1. tetragonal Mn4FePt5 [P4/m]: DFT-r2SCAN E_f -0.65 eV atom⁻¹
2. orthorhombic CsCaBr2Cl [Cmcm]: DFT-PBE E_f -2.09 eV atom⁻¹
3. BaAg2Te2 [P-3m1]: r2SCAN+rVV10 E_f -0.88 eV atom⁻¹
4. hexagonal CaPd2Tl [P63/mmc]: DFT-PBE E_f -0.47 eV atom⁻¹
5. orthorhombic SrUTi2O6 [Pmn21]: DFT-r2SCAN E_f -3.35 eV atom⁻¹
6. tetragonal NaSrAs [P4/nmm]: DFT-PBE E_f -0.85 eV atom⁻¹
7. ThAl2 [P6/mmm]: DFT-r2SCAN E_f -0.50 eV atom⁻¹ [measured: formation enthalpy = -140 kJ/mol (298 K, direct synthesis calorimetry)]
8. hexagonal ThNBr [P63/mmc], NM calculation: r2SCAN+rVV10 E_f -1.88 eV atom⁻¹
9. orthorhombic La4O4Se3 [Amm2]: r2SCAN+rVV10 E_f -3.16 eV atom⁻¹
10. orthorhombic Sm2CuIn3 [Pmm2]: DFT-r2SCAN E_f -0.53 eV atom⁻¹
11. tetragonal Li3VS4 [I-42m]: r2SCAN+rVV10 E_f -1.23 eV atom⁻¹
12. tetragonal Mn2Ir4P [I4/mmm]: DFT-r2SCAN E_f -0.39 eV atom⁻¹
13. rhombohedral LuMnNi3Cu [R3m]: DFT-r2SCAN E_f -0.32 eV atom⁻¹
14. ScNbN2 [P63/mmc]: DFT-PBE E_f -1.64 eV atom⁻¹
15. cubic Ba2LaMoO6 [Fm-3m]: DFT-PBE E_f -2.70 eV atom⁻¹
16. Hg2CdZnPo4 [I-42m]: r2SCAN+rVV10 E_f -0.15 eV atom⁻¹